DFT results

PbHgSn2Se4 (C2/m) by DFT-PBEsol (remark: without LO-TO splitting) => maximum zone-center phonon frequency (no LO-TO splitting) 146 1/cm
MoNb3S5Se3 (P3m1, No. 156) by GFN1-xTB (tight binding) (remark: doubtful: it relaxed to a cell whose proportions differ from the given one's by over 8%) => atomic volume 17.2 Å^3/atom
BrCl2I3Rh2 (P1, No. 1) by r2SCAN+D3(BJ) => atomic volume 28.6 Å^3/atom
AlAsGa4N4 (R3m, No. 160) by DFT-r2SCAN => formation energy -0.50 eV atom⁻¹
LuMgNO (P4/mmm), on the lattice of LuFeNO by PET-OMat-S (machine-learned potential) => lowest optical phonon frequency at Γ (imaginary shown as negative) -36.36 1/cm
Pt5V (Cmmm, No. 65) by DFT-r2SCAN => crystallographic density Dx 19.02 g cm⁻³, mean NN distance 2.711 Å, unit cell dimension a 3.863 Å, lattice parameter b 11.81 Å, unit-cell parameter c 3.928 Å, average distance from the V site to its 12 nearest neighbors 2.736 Å
AsSc2Se (P4/mmm, No. 123) by DFT-PBEsol => average DOS within approximately ±0.2 eV of the Fermi level 0.391 states/eV per atom, Fermi velocity averaged over the Fermi surface 6.265 10⁵ m/s, arithmetic mean of the Voigt and Reuss shear moduli 58.48 GPa, modulus of elasticity (Hill average) 145.1 GPa, elastic tensor component C11 165.2 GPa, elastic tensor component C12 85.80 GPa
Al2AsIn2N3 (Cm, No. 8), on the lattice of In2Al2N3P by PET-MAD-S 1.6 (machine-learned potential) (remark: without LO-TO splitting) => maximum zone-center phonon frequency (no LO-TO splitting) 697 1/cm
Ce2TiAlO6 (R-3) by DFT-PBEsol => magnetic moment 0.30 μB/atom
MgPRb (P4/nmm, No. 129) by SCAN+rVV10 => atomic volume 26.2 Å^3/atom
LiNaSO4 (I-4) by MACE-MPA-0 (machine-learned potential) => bulk modulus B 37 GPa
Al2H2SSe (P1, No. 1) by HSE06+D3(BJ) (remark: doubtful: the cell isn't fully relaxed) => hole eff. mass (directional harmonic avg.) 2.498 m0, arithmetic mean of the Voigt and Reuss shear moduli 13.57 GPa, modulus of elasticity (Hill average) 32.77 GPa, highest Γ-point phonon frequency of the simulation cell 4305 1/cm, ΔE_mix vs. P1 AlSeH and P1 AlSH 2.581 meV per atom, Poisson's ratio νH in the Hill approximation 0.207
Zr3SSe5 (P3m1), at 1 GPa by rVV10 => calculated direct band gap 0.794 eV
LiO (P4_2/mnm, No. 136), -2% biaxial strain in the (001) plane by DFT (LDA) => atomic volume 9.2 Å^3/atom [experimental value: unstrained LiO (P63/mmc): volume 8.47 Å³/atom (diffraction)]
BrClFr (C2/m, No. 12), at 3 GPa by DD-r2SCANH => calculated band-gap energy 4.10 eV
CuInSc2 (P4/mmm, No. 123), at 1 GPa by DFT-HSE06 => average DOS within approximately ±0.2 eV of the Fermi level 0.468 states/eV per atom, Fermi velocity averaged over the Fermi surface 4.942 10⁵ m/s
Hf2ZrTaTi8 (C2/m) by DFT-PBEsol => aggregate compressional wave velocity VP 4.897 km/s, polycrystalline shear wave velocity 2.480 km/s, elastic Debye temperature θD 315.6 K
B2 RuV (Pm-3m, No. 221) by PET-OMAD-S (machine-learned potential) => atomic volume 13.1 Å^3/atom [experimental value: volume 13.37 Å³/atom (diffraction)]
S12TeY6 (R-3, No. 148) by DFT-r2SCAN => formation energy -1.85 eV atom⁻¹
CNSi2Ti4 (P-3m1, No. 164) by DFT (LDA) => atomic volume 12.1 Å^3/atom
BaCaS4Sr2 (Cmmm, No. 65) by vdW-DF-C09 => formation energy -2.45 eV atom⁻¹
GaAlBAs3 (Imm2) by DFT-PBEsol => formation energy -0.09 eV atom⁻¹
Cd7Se6Te (R3m) by MACE-MPA-0 (machine-learned potential) (remark: without LO-TO splitting) => maximum zone-center phonon frequency (no LO-TO splitting) 181 1/cm
TaNb2C3 (P-62c) by rSCAN (remark: doubtful: it includes the strain energy of another functional's geometry) => formation energy -0.24 eV atom⁻¹
GaIn2Na3O6 (P-31m, No. 162), -1% uniaxial strain along [0001] by DFT-r2SCAN => static dielectric constant κ 10.8
WCu4 (I4/m) by DFT (LDA) => atomic volume 11.9 Å^3/atom
GaHfIrRu (F-43m, No. 216) by PBEsol+SOC => calculated band-gap energy 0.00 eV
BrKO6Pd (P312, No. 149) by DFT-PBEsol => formation energy -0.39 eV atom⁻¹
BaIInO6 (P312, No. 149) by DFT-PBEsol => formation energy -1.48 eV atom⁻¹
AlV (R-3m, No. 166) by rSCAN (remark: doubtful: it includes the strain energy of another functional's geometry) => formation energy -0.09 eV atom⁻¹
GeNiZn (Pmmm, No. 47) by DFT-r2SCAN => average DOS within approximately ±0.2 eV of the Fermi level 0.443 states/eV per atom, Fermi velocity averaged over the Fermi surface 6.985 10⁵ m/s
Ba4BiP3O10 (P1) by DFT-r2SCAN (remark: doubtful: this method may have relaxed the cell to another structure than the given one) => hole eff. mass (directional harmonic avg.) 5.780 m0